Formula & Symmetry & System & Functional & Remark & Result & experiment \\
\hline
MgSiN$_{2}$ & P3m1 & - & HSE06+D3(BJ) & - & theoretical energy band gap 2.87 eV & MgSiN2 (wurtzite-type superstructure, orthorhombic, Pna21): band gap 5.6 eV (powder, X-ray absorption and emission spectroscopy) \\
Al$_{2}$SeS & Cm & - & PBE+D3(BJ) & - & ΔH$_{f}$ -0.78 eV/atom & - \\
SnCaO$_{2}$S & P4/mmm & - & PBEsol & - & ΔH$_{f}$ -1.58 eV/atom & - \\
Ba$_{2}$Sb$_{2}$O$_{5}$ & P2$_{1}$/c & under biaxial strain of -1% in the (001) plane & PBEsol+D3(BJ) & - & effective mass of electrons 0.53 m_0 & - \\
GeSn$_{5}$ & P3m1 & - & PBEsol & - & N(E) within ~0.2 eV of E$_{F}$ 0.097 states/eV per atom & - \\
ZrSiC$_{2}$ & R3m & +2.25% [0001] uniaxial strain & r²SCAN & - & E$_{strained}$ − E$_{unstrained}$ 6.673 meV per atom; uniaxial stress (tension positive) 7.093 GPa & - \\
Li3PS4 & I-42m & at 5 GPa & PBE & - & V/N 17.8 Å³ per atom & - \\
NiPdCo$_{5}$ & Cm & under biaxial strain of -2% in the (001) plane & MACE-MPA-0 (machine-learned potential) & - & E$_{strained}$ − E$_{unstrained}$ 9.326 meV per atom; mean in-plane stress σ$_{∥}$ (positive = tensile) -6.576 GPa & - \\
ScSbSeTe$_{2}$ & - & 2D form, in-plane strain: +2.4%, biaxial & optB88-vdW & doubtful & E$_{vac}$ − E$_{VBM}$ 5.79 eV & - \\
Cd2SeSO8 & Pm, no. 6 & - & SevenNet-0 (machine-learned potential) & without LO-TO splitting & highest optical phonon frequency at Γ 1082 cm-1 & - \\
Sc6InB2Sb & P4/mmm & - & PET-OMAD-S (machine-learned potential) & without LO-TO splitting & highest optical phonon frequency at Γ 536 cm-1 & - \\
NiCoFe$_{2}$ & P4/mmm & under biaxial strain of +0.5% in the (001) plane & LDA & - & relative change in the (001) interplanar spacing -0.514 % & - \\